Simulation summary

According to r²SCAN, GaAsS4 (I-4) has an energy of formation of -0.36 eV per atom.
At the DFT-LDA level, MgCdZn2Se2S2 (C2) (-2.25% biaxial strain in the (001) plane) shows an energy relative to the unstrained cell of 6.094 meV/atom and a mean in-plane stress, positive in tension of -1.909 GPa.
According to HSE, GaKTe2 (I4/mcm) has an energy of formation of -0.82 eV per atom.
According to SCAN, RuLuNaH6 (F-43m) has a mean electron mass of 0.67 electron masses.
At the r2SCAN+rVV10 level, CuCoLa2C (P4/mmm) shows a calculated band gap of 0.00 eV.
According to MACE-MPA-0 (machine-learned potential), GaZnHfMg (Pmmm) ((010)-plane biaxial strain: +0.75%) has a lowest optical phonon at the zone centre (negative if imaginary) of 105.4 cm⁻¹.
At the HSE level, Ru2MoW (I4/mmm) shows a calculated band gap of 0.00 eV.
According to r2SCAN+D3(BJ), BaS2 (Immm) has a calculated smallest direct gap of 1.650 eV.
At the rev-vdW-DF2 level, Mo3Nb (Fm-3m) shows a density of states within about 0.2 eV of the Fermi level of 0.541 states/eV per atom, a mean Fermi velocity of 6.752 10⁵ m/s, a shear modulus (Hill average) of 108.3 GPa, a Young's modulus (Hill average) of 283.6 GPa, an elastic constant C11 of 446.1 GPa and an elastic constant C12 of 148.3 GPa.
At the optPBE-vdW level, Sn2GaCd (P4/mmm) shows a volume of 25.3 Å³ per atom.
At the GGA-PBEsol level, SrNaSb (F-43m) shows a bulk modulus of 26 GPa.
According to PET-OMat-S (machine-learned potential), TeO3 (R-3c) (-0.8% uniaxial strain along [0001]) has a volume of 12.1 Å³ per atom. In experiments on unstrained TeO3 (R-3c), the volume is 11.35 Å³/atom (diffraction).